Crystal & Space group & Theory & Remark & Volume [Å³/atom] & measured \\
\hline
Sn$_{5}$Ti$_{3}$O$_{16}$ & C2, monoclinic & DFT (PBEsol) & - & 11 & - \\
Co$_{4}$RuFeSc$_{2}$C$_{2}$ & I4/mmm, tetragonal & MACE-MPA-0 (machine-learned potential) & - & 11 & - \\
Ca2Ir2Al & Immm & r2SCAN meta-GGA & - & 20 & - \\
NbIn$_{2}$PO$_{8}$ & Amm2, orthorhombic & HSE06 hybrid DFT & - & 14 & - \\
Sr2MnTeO6 & I4/m & SevenNet-0 (machine-learned potential) & not the ground state & 13 & - \\
NiZnMg$_{2}$O$_{4}$ & Pm, monoclinic & SevenNet-0 (machine-learned potential) & - & 12 & - \\
Sb$_{2}$SeTe$_{2}$ & P-1, triclinic & HSE06+D3 & - & 31 & Sb2SeTe2 (R-3m): volume = 30.32 Å³/atom (302 K, diffraction) \\
trigonal K$_{2}$SiH$_{6}$ & - & r2SCAN meta-GGA & - & 12 & - \\